Calculated properties

Calculations on AsKMg (P4/nmm) (temp. 600 K) with r²SCAN+rVV10 yield an a-axis phonon thermal conductivity κph of 2.9 W/m·K, a κ_lat (b axis) of 2.9 W/m·K and a κL,c of 1.1 W/m·K.

Calculations on Ag2TiTeO6 (R3) (at 300 K) with r2SCAN yield an a-axis phonon thermal conductivity κph of 1.9 W/m·K, a κ_lat (b axis) of 1.9 W/m·K and a κL,c of 0.83 W/m·K.

Calculations on CaCd2Sb2 (P-3m1) (temp. 300 K) with r²SCAN+rVV10 yield an a-axis phonon thermal conductivity κph of 2.4 W/m·K, a κ_lat (b axis) of 2.4 W/m·K and a κL,c of 1.8 W/m·K. Experiment gives it a thermal conductivity of 1.06 W/(m K) (295 K, less the electrons' part, measured total less a negligible Wiedemann-Franz part).

Calculations on tetradymite (Bi14Te13S8) (R-3) (at 300 K) with r²SCAN+rVV10 yield an a-axis phonon thermal conductivity κph of 1.5 W/m·K, a κ_lat (b axis) of 1.5 W/m·K and a κL,c of 0.46 W/m·K.

Calculations on F2Mg (Pbcn) (temp. 600 K) with r2SCAN yield an a-axis phonon thermal conductivity κph of 5.7 W/m·K, a κ_lat (b axis) of 6.7 W/m·K and a κL,c of 8.1 W/m·K.

With r²SCAN+rVV10, we obtain for MgCdTe2 (R3m) (at 300 K) a lattice heat conductivity of 5.8 W/m·K, an isotopically pure κph of 6.0 W/m·K, a lattice thermal conductivity at a grain size of 100 nm of 2.9 W/m·K, a thermal diffusivity due to phonons of 5.0 mm²/s, a constant-volume heat capacity of 1.17 MJ/(m³ K) and a heat-capacity-weighted anharmonic linewidth-to-frequency ratio in percent of 1.4.

Calculations on Br3OTa (C2/m) (temp. 300 K) with r²SCAN+rVV10 yield an a-axis phonon thermal conductivity κph of 0.59 W/m·K, a κ_lat (b axis) of 8.1 W/m·K and a κL,c of 0.49 W/m·K.

With r²SCAN+rVV10, we obtain for CrInSe3 (Pnma) (temp. 600 K) an a-axis phonon thermal conductivity κph of 1.5 W/m·K, a κ_lat (b axis) of 5.5 W/m·K and a κL,c of 1.4 W/m·K.

With r²SCAN+rVV10, we obtain for In2STe2 (Imm2) (temp. 300 K) an a-axis phonon thermal conductivity κph of 4.5 W/m·K, a κ_lat (b axis) of 2.6 W/m·K and a κL,c of 1.7 W/m·K.

With r2SCAN, we obtain for Ga2O5Sr2 (Pbca) (temp. 300 K) a lattice heat conductivity of 2.5 W/m·K, an isotopically pure κph of 2.5 W/m·K, a lattice thermal conductivity at a grain size of 100 nm of 1.7 W/m·K, a thermal diffusivity due to phonons of 1.1 mm²/s, a constant-volume heat capacity of 2.31 MJ/(m³ K) and a heat-capacity-weighted anharmonic linewidth-to-frequency ratio in percent of 3.1.

Calculations on CoS5U2 (C2/c) (temp. 300 K) with r2SCAN yield an a-axis phonon thermal conductivity κph of 1.1 W/m·K, a κ_lat (b axis) of 0.93 W/m·K and a κL,c of 1.1 W/m·K.

Calculations on FeLi4N2 (P-1) (temp. 300 K) with r2SCAN yield a lattice heat conductivity of 3.8 W/m·K, an isotopically pure κph of 3.8 W/m·K, a lattice thermal conductivity at a grain size of 100 nm of 3.0 W/m·K, a thermal diffusivity due to phonons of 1.5 mm²/s, a constant-volume heat capacity of 2.59 MJ/(m³ K) and a heat-capacity-weighted anharmonic linewidth-to-frequency ratio in percent of 4.2.

With r²SCAN+rVV10, we obtain for Ba2FHI2 (P-4m2) (temp. 600 K) an a-axis phonon thermal conductivity κph of 1.2 W/m·K, a κ_lat (b axis) of 1.2 W/m·K and a κL,c of 0.68 W/m·K.

Calculations on BaS4Sc2 (Cmcm) (temp. 600 K) with r2SCAN yield a lattice heat conductivity of 1.6 W/m·K, an isotopically pure κph of 1.6 W/m·K, a lattice thermal conductivity at a grain size of 100 nm of 1.3 W/m·K, a thermal diffusivity due to phonons of 0.88 mm²/s, a constant-volume heat capacity of 1.77 MJ/(m³ K) and a heat-capacity-weighted anharmonic linewidth-to-frequency ratio in percent of 4.6.

With r2SCAN, we obtain for Ge2Nb2Ru3 (R3m) (temp. 600 K) a lattice heat conductivity of 6.6 W/m·K, an isotopically pure κph of 6.8 W/m·K, a lattice thermal conductivity at a grain size of 100 nm of 5.2 W/m·K, a thermal diffusivity due to phonons of 2.6 mm²/s, a constant-volume heat capacity of 2.57 MJ/(m³ K) and a heat-capacity-weighted anharmonic linewidth-to-frequency ratio in percent of 1.0.

Calculations on Mg2MnSc2S6 (C2/m) (at 600 K) with r2SCAN yield a lattice heat conductivity of 1.6 W/m·K, an isotopically pure κph of 1.6 W/m·K, a lattice thermal conductivity at a grain size of 100 nm of 1.3 W/m·K, a thermal diffusivity due to phonons of 0.75 mm²/s, a constant-volume heat capacity of 2.08 MJ/(m³ K) and a heat-capacity-weighted anharmonic linewidth-to-frequency ratio in percent of 7.6.

With r²SCAN+rVV10, we obtain for ordered In0.25Al0.75Te (P63mc) (temp. 300 K) a lattice heat conductivity of 9.3 W/m·K, an isotopically pure κph of 10 W/m·K, a lattice thermal conductivity at a grain size of 100 nm of 5.3 W/m·K, a thermal diffusivity due to phonons of 7.8 mm²/s, a constant-volume heat capacity of 1.20 MJ/(m³ K) and a heat-capacity-weighted anharmonic linewidth-to-frequency ratio in percent of 0.64.

With r²SCAN+rVV10, we obtain for AlGaMgSe3Te (P1) (temp. 300 K) a lattice heat conductivity of 6.6 W/m·K, an isotopically pure κph of 6.8 W/m·K, a lattice thermal conductivity at a grain size of 100 nm of 3.5 W/m·K, a thermal diffusivity due to phonons of 4.6 mm²/s, a constant-volume heat capacity of 1.43 MJ/(m³ K) and a heat-capacity-weighted anharmonic linewidth-to-frequency ratio in percent of 0.83.

Calculations on CrGeMnO6 (P42nm) (temp. 600 K) with r²SCAN+U yield a lattice heat conductivity of 11 W/m·K, an isotopically pure κph of 11 W/m·K, a lattice thermal conductivity at a grain size of 100 nm of 8.3 W/m·K, a thermal diffusivity due to phonons of 2.8 mm²/s, a constant-volume heat capacity of 4.00 MJ/(m³ K) and a heat-capacity-weighted anharmonic linewidth-to-frequency ratio in percent of 2.4.

Calculations on V2O5 (C2/m) (at 300 K) with r²SCAN+rVV10 yield an a-axis phonon thermal conductivity κph of 6.8 W/m·K, a κ_lat (b axis) of 12 W/m·K and a κL,c of 3.9 W/m·K. Experiment gives V2O5 (Pmmn) a thermal conductivity of 4.4 W/(m K) (298 K).

Calculations on Ba2TiSnO6 (Fm-3m) (at 300 K) with r2SCAN yield a lattice heat conductivity of 8.2 W/m·K, an isotopically pure κph of 8.3 W/m·K, a lattice thermal conductivity at a grain size of 100 nm of 5.4 W/m·K, a thermal diffusivity due to phonons of 3.2 mm²/s, a constant-volume heat capacity of 2.53 MJ/(m³ K) and a heat-capacity-weighted anharmonic linewidth-to-frequency ratio in percent of 2.1.

Calculations on Bi2BrDyO4 (P4/mmm) (temp. 600 K) with r2SCAN yield an a-axis phonon thermal conductivity κph of 4.5 W/m·K, a κ_lat (b axis) of 4.5 W/m·K and a κL,c of 0.81 W/m·K.

With r2SCAN, we obtain for RuIn3 (P42/mnm) (at 600 K) an a-axis phonon thermal conductivity κph of 2.0 W/m·K, a κ_lat (b axis) of 2.0 W/m·K and a κL,c of 1.7 W/m·K.

Calculations on CoCr4MgO8 (I-4m2) (temp. 600 K) with r²SCAN+U yield an a-axis phonon thermal conductivity κph of 20 W/m·K, a κ_lat (b axis) of 20 W/m·K and a κL,c of 19 W/m·K.